Simulation summary

1. tetragonal CsRh2As2 in I4/mmm, tetragonal: r2SCAN computed band gap 0.00 eV
2. hexagonal LaNiPt4 in P-6m2, hexagonal: r2SCAN density 15.17 g/cm³, energy above competing phases 22 meV/atom, cohesive energy 5.97 eV/atom, states at Fermi level 0.69 per eV per atom
3. cubic thallium magnesium fluoride in Pm-3m, cubic: G0W0 with spin-orbit coupling computed band gap 6.82 eV
4. wurtzite indium(III) nitride in P6_3mc, hexagonal: r2SCAN volume 15.7 Å³/atom [experimental value: volume 15.39 Å³/atom (diffraction)]